{"compound": "W3Re", "space_group": "P2/m", "method": "DFT-PBEsol", "density of states N(E) averaged over approximately EF ± 0.4 eV [states/eV per atom]": 0.685}
{"compound": "orthorhombic Ta4GeSi7", "space_group": "Imm2", "method": "DFT-PBEsol", "density of states N(E) averaged over approximately EF ± 0.4 eV [states/eV per atom]": 0.283}
{"compound": "tetragonal VHfO4", "space_group": "P-42_1m", "system": "2/2 superlattice", "method": "DFT-PBEsol", "density of states N(E) averaged over approximately EF ± 0.4 eV [states/eV per atom]": 0.351, "near-EF spin polarization [%]": 96.08, "largest on-site spin moment [μ_B]": 1.001}
{"compound": "AgAu", "space_group": "P4/mmm", "system": "1 + 1 superlattice", "lab value": "Au0.5Ag0.5 (alloy, Fm-3m): plasma energy 9.02 eV (film, Drude term of a Drude plus two-critical-point model)", "method": "r²SCAN+rVV10", "density of states N(E) averaged over approximately EF ± 0.4 eV [states/eV per atom]": 0.234, "Drude ħω_p (rms average over x, y and z) [eV]": 8.692, "basal-plane Drude plasma energy ħω_p [eV]": 8.821, "c-axis Drude plasma frequency [eV]": 8.427, "ρ × λ (directional average) [10⁻¹⁶ Ω m²]": 9.231, "ρλ perpendicular to the c-axis [10⁻¹⁶ Ω m²]": 8.822}
{"compound": "trigonal MoHfC2", "space_group": "P-3m1", "method": "optB88-vdW", "density of states N(E) averaged over approximately EF ± 0.4 eV [states/eV per atom]": 0.411}
{"compound": "rhombohedral In2B2N2SbAs", "space_group": "R3m", "system": "1/1 superlattice", "method": "PBE+D3(BJ)", "density of states N(E) averaged over approximately EF ± 0.4 eV [states/eV per atom]": 0.081}
{"compound": "hexagonal TaC", "space_group": "P6_3mc", "method": "WC", "density of states N(E) averaged over approximately EF ± 0.4 eV [states/eV per atom]": 0.351}
{"compound": "tetragonal Th2SiGeTe2", "space_group": "P4/nmm", "system": "2/2 superlattice", "method": "SCAN", "remark": "doubtful", "density of states N(E) averaged over approximately EF ± 0.4 eV [states/eV per atom]": 0.221}
{"compound": "trigonal ZrHfSeTe3", "space_group": "P3m1", "system": "1/1 superlattice", "method": "DFT (LDA)", "density of states N(E) averaged over approximately EF ± 0.4 eV [states/eV per atom]": 0.307}
{"compound": "CuAgIn5Sn", "space_group": "P4mm", "system": "1 + 1 superlattice", "method": "DFT (r2SCAN)", "density of states N(E) averaged over approximately EF ± 0.4 eV [states/eV per atom]": 0.367}
{"compound": "trigonal WMoSi2C4", "space_group": "P3m1", "system": "2/2 superlattice", "method": "LAK", "density of states N(E) averaged over approximately EF ± 0.4 eV [states/eV per atom]": 0.361}
{"compound": "monoclinic MoTiSSe2Te", "space_group": "Pm", "system": "1/1 superlattice", "method": "rev-vdW-DF2", "density of states N(E) averaged over approximately EF ± 0.4 eV [states/eV per atom]": 0.364}